crystal & space group & theory & remark & result & measured \\
\hline
Cu3SiO4 & I-42m & r2SCAN & the magnetic order is undecided & largest atomic moment 0.35 μB; magnetisation 0.13 T; size of the spin polarisation at Fermi level 100 %; lead of parallel spins over the best other order 3 meV per magnetic atom & - \\
Zn2VO4 & Imma & r2SCAN+rVV10 & - & largest atomic moment 0.77 μB; magnetisation 0.00 T; lead of parallel spins over the best other order -18 meV per magnetic atom & - \\
Ruddlesden–Popper Sr3V2O7 & I4/mmm & HSE06 & - & largest atomic moment 0.75 μB; magnetisation 0.00 T; lead of parallel spins over the best other order -53 meV per magnetic atom & - \\
clinopyroxene CaCoSi2O6 & - & r2SCAN+U & - & largest atomic moment 2.63 μB; magnetisation 0.00 T; lead of parallel spins over the best other order -2 meV per magnetic atom & ordered moment = 3.3 μB (for Co, give or take 0.15, by neutron diffraction, on a powder) \\
GdZnGaGe2 & P3m1 & PBEsol & - & largest atomic moment 6.91 μB; magnetisation 0.80 T; size of the spin polarisation at Fermi level 41 %; lead of parallel spins over the best other order 6 meV per magnetic atom & - \\
Fe3In3Sn4 & Im-3m & r2SCAN & - & largest atomic moment 2.49 μB; magnetisation 0.00 T; size of the spin polarisation at Fermi level 0.00 %; lead of parallel spins over the best other order -133 meV per magnetic atom & - \\
Li24Mn7Cr5O36 & P1 & r2SCAN+U & the magnetic order is undecided & largest atomic moment 2.62 μB; magnetisation 0.61 T; lead of parallel spins over the best other order 0.0 meV per magnetic atom & - \\
CaVSi2O6 & C2/c & r2SCAN+U & - & largest atomic moment 2.23 μB; magnetisation 0.00 T; lead of parallel spins over the best other order -71 meV per magnetic atom & - \\
NiNb3S6 & P6322 & r2SCAN+rVV10 & - & largest atomic moment 1.18 μB; magnetisation 0.00 T; size of the spin polarisation at Fermi level 0.00 %; lead of parallel spins over the best other order -15 meV per magnetic atom & - \\
Li3Co3Ti6O16 & P21 & r2SCAN & - & largest atomic moment 2.37 μB; magnetisation 0.00 T; lead of parallel spins over the best other order -2 meV per magnetic atom & - \\
Mn3(SeO3)4 & P21/c & r2SCAN+U+rVV10 & - & largest atomic moment 4.08 μB; magnetisation 0.00 T; lead of parallel spins over the best other order -15 meV per magnetic atom & - \\
Ho3Fe4Ge4 & Immm & r2SCAN & 4f moments left out & largest atomic moment 2.66 μB; magnetisation 0.00 T; size of the spin polarisation at Fermi level 0.00 %; lead of parallel spins over the best other order -81 meV per magnetic atom & - \\
Hf6Zn7 & R-3m & r2SCAN & - & largest atomic moment 0.63 μB; magnetisation 0.00 T; size of the spin polarisation at Fermi level 0.00 %; lead of parallel spins over the best other order -17 meV per magnetic atom & - \\
VTe & P4/nmm & r2SCAN+rVV10 & - & largest atomic moment 1.75 μB; magnetisation 0.00 T; lead of parallel spins over the best other order -113 meV per magnetic atom & - \\
monoclinic MoO2 & - & r2SCAN0 & - & largest atomic moment 0.70 μB; magnetisation 0.00 T & - \\
Fe15Ir & Pm-3m & r2SCAN & - & largest atomic moment 2.86 μB; magnetisation 2.49 T; size of the spin polarisation at Fermi level 63 %; lead of parallel spins over the best other order 152 meV per magnetic atom & - \\
CrMoTe4 & P-6m2 & r2SCAN+rVV10 & - & largest atomic moment 2.85 μB; magnetisation 0.00 T; size of the spin polarisation at Fermi level 0.00 %; lead of parallel spins over the best other order -130.3 meV per magnetic atom & - \\
Li2Cr4Si4O13 & P-1 & r2SCAN+U & - & largest atomic moment 3.07 μB; magnetisation 0.00 T; lead of parallel spins over the best other order -22 meV per magnetic atom & - \\
Mn5Ga2Si & I4/mmm & r2SCAN & the magnetic order is undecided & largest atomic moment 3.51 μB; magnetisation 0.76 T; size of the spin polarisation at Fermi level 21 %; lead of parallel spins over the best other order -60 meV per magnetic atom & - \\
pyrochlore Mn2Sc2O7 & - & r2SCAN+U & - & largest atomic moment 2.64 μB; magnetisation 0.63 T; lead of parallel spins over the best other order 5 meV per magnetic atom & - \\
tetragonal Mn2Sb & P4/nmm & r2SCAN & the magnetic order is undecided & largest atomic moment 4.25 μB; magnetisation 0.18 T; size of the spin polarisation at Fermi level 49 %; lead of parallel spins over the best other order -71 meV per magnetic atom & ordered moment = 3.9 μB (Cu2Sb type, for Mn, Mn2 site, antiparallel to Mn1), saturation magnetisation = 0.29 T (293 K) \\
Mn2Pb & Cmcm & r2SCAN & - & largest atomic moment 4.19 μB; magnetisation 0.00 T; size of the spin polarisation at Fermi level 0.00 %; lead of parallel spins over the best other order -83 meV per magnetic atom & - \\
Li3Sr3Ni4N4 & Immm & r2SCAN & the magnetic order is undecided & largest atomic moment 0.11 μB; magnetisation 0.03 T; size of the spin polarisation at Fermi level 13 %; lead of parallel spins over the best other order -6 meV per magnetic atom & - \\
Ti3Zn & Pm-3m & r2SCAN & - & largest atomic moment 0.61 μB; magnetisation 0.00 T; size of the spin polarisation at Fermi level 0.00 %; lead of parallel spins over the best other order -14 meV per magnetic atom & - \\